TiV2S4Se2 in P-3m1, no. 164 | rVV10 | cell parameter a: 3.380 angstrom | c: 17.72 angstrom | mass per unit volume: 4.129 g/cm^3 | average nearest-neighbor distance: 2.430 angstrom
Zr2Ge in I4/mcm, no. 140 | DFT-r2SCAN | cell parameter a: 6.668 angstrom | c: 5.408 angstrom | mass per unit volume: 7.047 g/cm^3 | average nearest-neighbor distance: 2.807 angstrom
WC-type NbN | DFT-r2SCAN | cell parameter a: 2.953 angstrom | c: 2.876 angstrom | mass per unit volume: 8.174 g/cm^3 | average nearest-neighbor distance: 2.230 angstrom | smallest first-neighbour distance of nitrogen: 2.230 angstrom | distance from N to its farthest first-shell neighbor: 2.230 angstrom [measured: a = 2.95, c = 2.772 Å (WC type, N-deficient, NbN0.80-NbN0.90); NbN (cubic, Fm-3m): density 8.36 g/cm³ (theoretical density)]
H3F2 in P1, at 4.5 GPa | r2SCAN+D3(BJ) (remark: doubtful) | cell parameter a: 3.412 angstrom | c: 6.754 angstrom | average nearest-neighbor distance: 0.940 angstrom | distance from H to its farthest first-shell neighbor: 0.993 angstrom
H4NI in P4/nmm | HSE06+D3 | cell parameter a: 6.124 angstrom | c: 4.414 angstrom | mass per unit volume: 2.908 g/cm^3 | average nearest-neighbor distance: 1.293 angstrom [measured: a = 4.315 Å (tetragonal CsCl type, below -42 C); H4NI (NaCl type, Fm-3m): density 2.52 g/cm³ (293 K)]
SrAgAl2Si in Imm2, no. 44 | DFT-r2SCAN | cell parameter a: 4.241 angstrom | unit cell dimension b: 4.425 angstrom | c: 11.09 angstrom | mass per unit volume: 4.431 g/cm^3 | average nearest-neighbor distance: 2.706 angstrom | mean Ag–neighbor distance (4 nearest neighbors): 2.644 angstrom
MgCd2S3 in Immm | DFT-r2SCAN | cell parameter a: 3.802 angstrom | unit cell dimension b: 5.383 angstrom | c: 11.43 angstrom | mass per unit volume: 4.901 g/cm^3 | average nearest-neighbor distance: 2.662 angstrom | smallest first-neighbour distance of magnesium: 2.631 angstrom
Sc2AlN3 in I4/mmm, no. 139, pressurized to 4.5 GPa | DFT-HSE06 | cell parameter a: 3.090 angstrom | c: 12.91 angstrom | mass per unit volume: 4.282 g/cm^3 | average nearest-neighbor distance: 2.076 angstrom | smallest first-neighbour distance of nitrogen: 2.054 angstrom | distance from N to its farthest first-shell neighbor: 2.304 angstrom
MnFe2 in Cmcm, no. 63, (100) biaxial strain, ε = +1.2% | DFT-r2SCAN | cell parameter a: 2.425 angstrom | unit cell dimension b: 12.86 angstrom | c: 3.917 angstrom | mass per unit volume: 9.061 g/cm^3 | average nearest-neighbor distance: 2.412 angstrom | smallest first-neighbour distance of manganese: 2.411 angstrom
Al2BP3 in Imm2, no. 44, (001) biaxial strain, ε = +0.75% | DFT-PBEsol | cell parameter a: 3.611 angstrom | unit cell dimension b: 11.02 angstrom | c: 5.216 angstrom | mass per unit volume: 2.523 g/cm^3 | average nearest-neighbor distance: 2.119 angstrom | smallest first-neighbour distance of aluminum: 2.335 angstrom
Cd3Zn2Se4Te in Imm2, no. 44 | DFT-HSE06 | cell parameter a: 4.260 angstrom | unit cell dimension b: 21.58 angstrom | c: 5.999 angstrom | mass per unit volume: 5.489 g/cm^3 | average nearest-neighbor distance: 2.563 angstrom | mean Se–neighbor distance (4 nearest neighbors): 2.581 angstrom
MgZnS2 in P3m1, no. 156, uniaxial strain ε = +3% along [1-100] | DFT-r2SCAN | cell parameter a: 3.988 angstrom | c: 6.336 angstrom | mass per unit volume: 2.989 g/cm^3 | average nearest-neighbor distance: 2.369 angstrom | smallest first-neighbour distance of sulfur: 2.339 angstrom | distance from S to its farthest first-shell neighbor: 2.463 angstrom
Al3B2As5 in R3m, no. 160 | DFT-HSE06 | cell parameter a: 3.755 angstrom | c: 46.92 angstrom | mass per unit volume: 4.149 g/cm^3 | average nearest-neighbor distance: 2.240 angstrom | smallest first-neighbour distance of boron: 2.063 angstrom | distance from B to its farthest first-shell neighbor: 2.260 angstrom
Cu2MnGeSe4 in I-42m | DFT-r2SCAN | cell parameter a: 5.680 angstrom | c: 11.06 angstrom | mass per unit volume: 5.308 g/cm^3 | average nearest-neighbor distance: 2.422 angstrom | mean Cu–neighbor distance (4 nearest neighbors): 2.403 angstrom [measured: Cu2MnGeSe4 (orthorhombic, Pmn21): density 5.29 g/cm³ (calculated from lattice parameters)]
Sr2AsBr in R-3m, no. 166, (0001) biaxial strain, ε = +1.2% | DFT-r2SCAN | cell parameter a: 4.607 angstrom | c: 22.00 angstrom | mass per unit volume: 4.067 g/cm^3 | average nearest-neighbor distance: 3.160 angstrom | smallest first-neighbour distance of strontium: 3.083 angstrom | distance from Sr to its farthest first-shell neighbor: 3.393 angstrom
NaLi2MoF6 in R-3, -3% uniaxial strain along [0001] | DFT-HSE06 | cell parameter a: 5.373 angstrom | c: 14.46 angstrom | mass per unit volume: 3.399 g/cm^3 | average nearest-neighbor distance: 1.928 angstrom | smallest first-neighbour distance of fluorine: 1.868 angstrom | distance from F to its farthest first-shell neighbor: 2.436 angstrom
YFe2GeSi in I4mm, no. 107, (001) biaxial strain, ε = -0.75% | DFT-PBEsol | cell parameter a: 3.908 angstrom | c: 9.747 angstrom | mass per unit volume: 6.723 g/cm^3 | average nearest-neighbor distance: 2.409 angstrom | smallest first-neighbour distance of silicon: 2.233 angstrom | distance from Si to its farthest first-shell neighbor: 2.233 angstrom
BaSr2Zn in P4/mmm, no. 123 | DFT-PBEsol | cell parameter a: 3.955 angstrom | c: 10.40 angstrom | mass per unit volume: 3.856 g/cm^3 | average nearest-neighbor distance: 3.493 angstrom
InGaPSb in P3m1, no. 156, (0001) biaxial strain, ε = -1% | DFT-r2SCAN | cell parameter a: 4.182 angstrom | c: 7.123 angstrom | mass per unit volume: 5.191 g/cm^3 | average nearest-neighbor distance: 2.553 angstrom | smallest first-neighbour distance of indium: 2.549 angstrom | distance from In to its farthest first-shell neighbor: 2.721 angstrom
RuNO2F6 in Cmmm, at 3 GPa | r2SCAN+D3(BJ) | cell parameter a: 6.716 angstrom | unit cell dimension b: 6.375 angstrom | c: 5.406 angstrom | mass per unit volume: 3.746 g/cm^3 | average nearest-neighbor distance: 1.636 angstrom | smallest first-neighbour distance of nitrogen: 1.113 angstrom
MgHfSiO5 in Cc, at 12 GPa | DFT-r2SCAN | cell parameter a: 6.667 angstrom | unit cell dimension b: 8.200 angstrom | c: 7.049 angstrom | mass per unit volume: 5.797 g/cm^3 | average nearest-neighbor distance: 1.737 angstrom | smallest first-neighbour distance of magnesium: 1.922 angstrom
CH2ClF in P21, no. 4, pressurized to 4 GPa | HSE06+D3 | cell parameter a: 4.768 angstrom | unit cell dimension b: 3.779 angstrom | c: 6.253 angstrom | mass per unit volume: 2.129 g/cm^3 | average nearest-neighbor distance: 1.273 angstrom | smallest first-neighbour distance of carbon: 1.081 angstrom [measured: CH2ClF (P21): a = 6.768, b = 4.148, c = 5.021 Å (30 K, neutron powder diffraction, on the paper's own axes)]
Cd4Co in I4/m, no. 87 | DFT-PBEsol | cell parameter a: 7.748 angstrom | c: 3.008 angstrom | mass per unit volume: 9.355 g/cm^3 | average nearest-neighbor distance: 2.648 angstrom | smallest first-neighbour distance of cadmium: 2.648 angstrom | distance from Cd to its farthest first-shell neighbor: 2.648 angstrom
Al6As5Sb in P-4m2, no. 115, pressurized to 1 GPa | DFT-r2SCAN | cell parameter a: 4.058 angstrom | c: 17.18 angstrom | mass per unit volume: 3.863 g/cm^3 | average nearest-neighbor distance: 2.472 angstrom | smallest first-neighbour distance of arsenic: 2.460 angstrom | distance from As to its farthest first-shell neighbor: 2.462 angstrom
K2CaBr4 in C2/m, no. 12 | DFT-r2SCAN | cell parameter a: 14.11 angstrom | unit cell dimension b: 4.282 angstrom | c: 8.999 angstrom | mass per unit volume: 3.077 g/cm^3 | average nearest-neighbor distance: 3.013 angstrom | conventional unit cell angle β: 119.6 degrees
Ba2AuAs in R3m, no. 160 | DFT-r2SCAN | cell parameter a: 4.711 angstrom | c: 23.83 angstrom | mass per unit volume: 5.943 g/cm^3 | average nearest-neighbor distance: 3.299 angstrom
Sn3S2Se4 in P-3m1, no. 164, (0001) biaxial strain, ε = +3% | HSE06+D3 | cell parameter a: 3.871 angstrom | c: 18.25 angstrom | mass per unit volume: 5.160 g/cm^3 | average nearest-neighbor distance: 2.674 angstrom | smallest first-neighbour distance of sulfur: 2.625 angstrom | distance from S to its farthest first-shell neighbor: 2.625 angstrom
ZrV4W in F-43m, no. 216, pressurized to 3 GPa | DFT-r2SCAN | cell parameter a: 7.105 angstrom | mass per unit volume: 8.867 g/cm^3 | average nearest-neighbor distance: 2.653 angstrom | smallest first-neighbour distance of vanadium: 2.507 angstrom | distance from V to its farthest first-shell neighbor: 2.517 angstrom | ΔV/V_0: -1.501 %
2H-MoTe2 in P63/mmc | r2SCAN+rVV10 | cell parameter a: 3.542 angstrom | c: 14.18 angstrom | mass per unit volume: 7.569 g/cm^3 | average nearest-neighbor distance: 2.721 angstrom [measured: a = 3.519, c = 13.964 Å (2H, slightly Te-deficient, MoTe2-x with x 0.01-0.1), density 7.7 g/cm³]
Ba2Rh2Zn in R-3m, no. 166 | DFT-r2SCAN | cell parameter a: 4.512 angstrom | c: 28.23 angstrom | mass per unit volume: 5.464 g/cm^3 | average nearest-neighbor distance: 2.659 angstrom
h-BN in P63/mmc, no. 194, uniaxial strain ε = -0.75% along [1-100] | r2SCAN+rVV10 | cell parameter a: 2.488 angstrom | mass per unit volume: 2.346 g/cm^3 | average nearest-neighbor distance: 1.436 angstrom | smallest first-neighbour distance of boron: 1.436 angstrom | distance from B to its farthest first-shell neighbor: 1.441 angstrom | mean strain normal to the load axis: 0.089 % [measured: unstrained BN (hexagonal (h-BN), P63/mmc): a = 2.504, c = 6.661 Å; unstrained BN (hexagonal, P63/mmc): density 2.2 g/cm³]
ZnAl2O4 spinel in Fd-3m, no. 227, uniaxial strain ε = -2.25% along [111] | DFT-r2SCAN | cell parameter a: 8.047 angstrom | mass per unit volume: 4.677 g/cm^3 | average nearest-neighbor distance: 1.906 angstrom | smallest first-neighbour distance of zinc: 1.925 angstrom | distance from Zn to its farthest first-shell neighbor: 1.942 angstrom | mean strain normal to the load axis: 0.510 % [measured: unstrained ZnAl2O4 (Fd-3m): density 4.58 g/cm³ (293 K); unstrained ZnAl2O4 (spinel, Fd-3m): a = 8.086 Å (X-ray diffraction)]